Calculated properties

| Compound | Space group | System | Functional | Remark | Result | observed |
|---|---|---|---|---|---|---|
| ZnO | - | - | DFT (LDA) | - | calculated lowest direct bandgap 0.673 eV | band gap 3.2 eV (wurtzite) |
| Eu$_{2}$ZrTiO$_{6}$ | P4/mmm | - | MACE-MPA-0 (machine-learned potential) | without LO-TO splitting | maximum zone-center phonon frequency (no LO-TO splitting) 710 cm-1 | - |
| MnHgS$_{2}$ | P3m1 | - | MACE-MPA-0 (machine-learned potential) | not the ground state | ΔH$_{f}$ -0.34 eV atom⁻¹ | - |
| Re3V3Pt2 | P-6m2 | - | DFT-PBE | - | D(E) averaged from about 0.2 eV below to about 0.2 eV above E$_{F}$ 1.177 states/eV per atom | - |
| HfSiO$_{4}$ | Cmmm | (100)-plane biaxial strain: +2.4% | HSE06@PBE | - | calculated lowest direct bandgap 3.793 eV | - |
| WMoSe$_{4}$ | P$\bar{6}$m2 | - | DFT (LDA) | - | calculated electronic band gap 0.73 eV | Mo0.5W0.5Se2 (monolayer, P63/mmc): optical gap 1.57 eV (monolayer, 300 K, photoluminescence) |
| InSbTe$_{3}$ | - | freestanding sheet | hybrid DFT (HSE06) | doubtful | ionization potential 5.16 eV | - |
| Ti$_{2}$NbAl$_{5}$ | Pmm2 | - | PET-OMAD-S (machine-learned potential) | - | bulk elastic modulus 113 GPa | - |
| Na$_{2}$MgMn$_{3}$O$_{8}$ | R$\bar{3}$m | - | PBE+U | - | magnetization M 0.64 μB per atom | - |
| PtPdGeSi | Pm | +3% biaxial strain in the (010) plane | DFT (r2SCAN) | - | D(E) averaged from about 0.2 eV below to about 0.2 eV above E$_{F}$ 0.253 states/eV per atom | - |
| Sn$_{2}$Zn$_{3}$SeTe$_{4}$ | Cm | - | PET-MAD-S 1.6 (machine-learned potential) | - | volume per atom 32.3 Å³ per atom | - |
| YAlN$_{2}$ | P4/mmm | - | GW (G0W0@PBE) | - | calculated lowest direct bandgap 0.911 eV | - |
| ZnTiO$_{3}$ | Pna2$_{1}$ | (001)-plane biaxial strain: +3% | PET-OMat-S+D3(BJ) (machine-learned potential) | - | lowest optical phonon frequency at Γ (imaginary shown as negative) 63.90 cm-1 | - |
| MgZn$_{5}$O$_{6}$ | P3m1 | (0001)-plane biaxial strain: +2% | rigid-ion Morse (force field) | - | strain-induced change in total energy 4.466 meV per atom; direction-averaged in-plane stress σ$_{ip}$ (positive for tension) 2.813 GPa | - |
| MgGeNP | P3m1 | - | MACE-MPA-0 (machine-learned potential) | - | C44 30.12 GPa; Poisson's ratio from the Hill-averaged bulk and shear moduli 0.316; longitudinal wave velocity of the polycrystalline aggregate 6.702 km/s; transverse wave speed c$_{T}$ in a polycrystalline solid 3.476 km/s; Debye temperature Θ$_{D}$ from the average sound velocity 452.7 K | - |
| B1 NdSe | - | - | DFT (r2SCAN) | - | magnetization M 1.81 μB per atom | - |
| CrSBr | Pmmn | uniaxially strained by +1.6% along [001] | rev-vdW-DF2 | - | lattice parameter along the a axis 3.516 Å; unit cell dimension b 4.702 Å; cell parameter along the c axis 8.105 Å; crystal density 4.063 g/cc; ⟨d$_{NN}$⟩ 2.423 Å; minimum first-shell distance around S 2.380 Å | CrSBr (FeOCl-type layered, Pmmn): a = 3.5, b = 4.78 Å (powder, X-ray pair distribution function refinement, on the paper's own axes); unstrained CrSBr (Pmmn): density 4.099 g/cm³ (single crystal, 294 K, X-ray density, single-crystal X-ray diffraction) |
| SnO | Pmn2$_{1}$ | uniaxially strained by +0.5% along [001] | PBE+D3(BJ) | doubtful | unit cell dimension b 5.715 Å; cell parameter along the c axis 3.887 Å; first-shell O bond distance (max.) 2.168 Å | - |
| LaInN2 | P4/mmm | at 6 GPa | PBEsol+D3 | - | D(E) averaged from about 0.2 eV below to about 0.2 eV above E$_{F}$ 0.297 states/eV per atom; mean Fermi velocity ⟨v$_{F}$⟩ 3.220 10⁵ m/s | - |
| HfTi$_{2}$Mo$_{3}$N$_{6}$ | P3m1 | (0001)-plane biaxial strain: -1.6% | PET-OMAD-S (machine-learned potential) | - | volume per atom 9.8 Å³ per atom | - |
| Ag3Pt | Pm-3m | +2.25% biaxial strain in the (001) plane | DFT-PBEsol | - | mean Fermi velocity ⟨v$_{F}$⟩ 8.490 10⁵ m/s; strain-induced change in total energy 3.951 meV per atom; direction-averaged in-plane stress σ$_{ip}$ (positive for tension) 1.960 GPa | - |
| TiTaVN3 | Imm2 | - | AM05 | - | volume per atom 9.5 Å³ per atom | - |
| SnSiO$_{4}$ | C2 | uniaxially strained by +2% along [001] | HSE06@PBE | - | calculated lowest direct bandgap 4.826 eV | - |
| InBN2 | R3m | - | DFT-PBEsol | - | conduction-band effective mass 0.17 m₀ | - |
| HfSn$_{2}$SiO$_{8}$ | Cmmm | - | MACE-MPA-0 (machine-learned potential) | - | lowest optical phonon frequency at Γ (imaginary shown as negative) 114.8 cm-1 | - |
| ZrTi$_{6}$N$_{7}$ | C2/m | (001)-plane biaxial strain: -1.5% | DFT-PBEsol | - | D(E) averaged from about 0.4 eV below to about 0.4 eV above E$_{F}$ 0.393 states/eV per atom; strain-induced change in total energy 9.031 meV per atom; direction-averaged in-plane stress σ$_{ip}$ (positive for tension) -9.827 GPa | - |
| Sc3InN4 | C2/m | -1.5% biaxial strain in the (001) plane | GLLB-SC | - | conduction-band effective mass 0.49 m₀ | - |
| In$_{2}$GaYN$_{4}$ | Pm | at a pressure of 6 GPa | optB88-vdW | - | hole effective mass (harmonic mean over directions) 1.892 m₀ | - |
| antiperovskite Sc$_{3}$TlC | - | - | DFT (LDA) | - | ΔH$_{f}$ -0.76 eV atom⁻¹ | - |
| CuInSi | I4mm | - | DFT (LDA) | - | ΔH$_{f}$ 0.25 eV atom⁻¹ | - |
| GaYSb$_{2}$ | P3m1 | - | DFT (r2SCAN) | - | ΔH$_{f}$ -0.41 eV atom⁻¹ | - |
| tetragonal BaO$_{2}$ | - | uniaxially strained by +3% along [110], zero transverse strain | DFT-PBEsol | - | calculated electronic band gap 1.96 eV | - |